Simulation summary

intermetallic V₅Al in Cmmm, at 5 GPa
functional: PBEsol
remark: without LO-TO splitting
maximum zone-center phonon frequency (no LO-TO splitting): 406 cm⁻¹

K2TlGaSe6 in Cm
functional: PBEsol
cell parameter a: 10.21 Å
b-axis length: 7.501 Å
c-axis length: 7.351 Å
density: 4.895 g cm⁻³
average nearest-neighbor distance ⟨dNN⟩: 2.705 Å
conventional unit-cell parameter β: 95.44 °

Ga₃InN₃As in P3m1
functional: HSE06
formation enthalpy: -0.26 eV/atom

BaHgSe₂ (barium mercury selenide) in Amm2, -1% uniaxial strain along [100]
functional: HSE06
calculated energy band gap: 2.03 eV
measured: unstrained BaHgSe2 (Pmc21): band gap = 1.56 eV (optical diffuse reflectance spectroscopy)

GaAlBP₃ in P3m1
functional: MS1
calculated energy band gap: 1.45 eV

Y₂GaGe (yttrium gallium germanide) in Amm2
functional: PBEsol
remark: without LO-TO splitting
maximum zone-center phonon frequency (no LO-TO splitting): 213 cm⁻¹

Al₄N₃Sb in Pm
functional: r2SCAN
density: 3.723 g cm⁻³
average nearest-neighbor distance ⟨dNN⟩: 1.952 Å
cell parameter a: 5.090 Å
b-axis length: 3.216 Å
c-axis length: 7.407 Å
conventional unit-cell parameter β: 91.25 °

NbWSi₂C₄ in P3m1
functional: HSE06
lowest zone-centre optic mode frequency (negative when imaginary): 84.43 cm⁻¹

InPS₃Se in P1, -3% uniaxial strain along [001]
functional: PBEsol
static εr: 10.3

Ti₂V₂CN in Imm2
functional: LDA
D(E) averaged from about 0.2 eV below to about 0.2 eV above EF: 0.513 states/eV per atom

V₄WC₄ (vanadium tungsten carbide) in I4/m
functional: HSEsol+SOC
D(E) averaged from about 0.2 eV below to about 0.2 eV above EF: 0.345 states/eV per atom

LiAlSe₂ (lithium aluminum selenide) in P4̄m2
functional: HSE06
calculated energy band gap: 3.29 eV
measured: LiAlSe2 (Pna21): band gap = 3.6 eV (powder, optical band gap)

In4GeBi2S in I-42m
functional: SCAN
calculated energy band gap: 0.00 eV

GaAl2N3 in P63mc, at 4 GPa
functional: r2SCAN
lowest zone-centre optic mode frequency (negative when imaginary): 83.24 cm⁻¹
directionally averaged lattice thermal conductivity κL at 300 K: 178.3 W/(m·K)
κL (⊥ c, 300 K): 214.9 W/(m·K)
κL along the c axis at 300 K: 105.1 W/(m·K)
Tr(κL)/3 at 300 K with zero isotopic mass variance: 188.1 W/(m·K)

Pd₄Si (palladium silicide) in Cmmm
functional: PBEsol
average volume per atom: 14.9 Å^3/atom

MgSn2S2Se in Immm, on the lattice of MgPb2S2Se
functional: HSE06
calculated energy band gap: 0.58 eV

intermetallic MnNiCu₂ in I4/mmm, on the lattice of MnPtCu2
functional: HSE06
remark: without LO-TO splitting
maximum zone-center phonon frequency (no LO-TO splitting): 216 cm⁻¹

MoPt2-type VNi₂, +0.8% biaxial strain in the (010) plane
functional: PBEsol
average volume per atom: 11.0 Å^3/atom
measured: unstrained VNi2 (Immm): volume = 11.57 Å³/atom (diffraction)

CaS (calcium sulfide) in P6₃/mmc, +1% uniaxial strain along [11-20], other dimensions held
functional: PBEsol
E_strain: 0.734 meV/atom
σ (uniaxial, tension positive): 1.048 GPa

Cu2GaAlSe4 in I-4
functional: r2SCAN
remark: doubtful
static εr: 10.2

kesterite Cu₂ZnSnS₄, +1.2% biaxial strain in the (001) plane
functional: PET-OMAD-S (machine-learned potential)
E_strain: 1.266 meV/atom
average in-plane stress (σxx + σyy)/2 (tensile > 0): 0.861 GPa

CdHgZn₂Te₄ (cadmium mercury zinc telluride) in I4̄
functional: LDA
remark: doubtful: it includes the strain energy of another functional's geometry
formation enthalpy: -0.30 eV/atom

Mg₃ZnS₂Se₂ in C2
functional: PBEsol+D3(BJ)
remark: doubtful: it includes the strain energy of another functional's geometry
excess enthalpy over a mechanical mixture of I4̄2d Mg₂SSe and I4̄2d Zn₂SSe: 10.21 meV/atom

ZrSiO₄ in I4₁/a, on the lattice of ZrGeO4
functional: HISS
calculated energy band gap: 6.58 eV
measured: unstrained ZrSiO4 (body-centred tetragonal, I41/amd): band gap = 6.5 eV (approximate experimental value)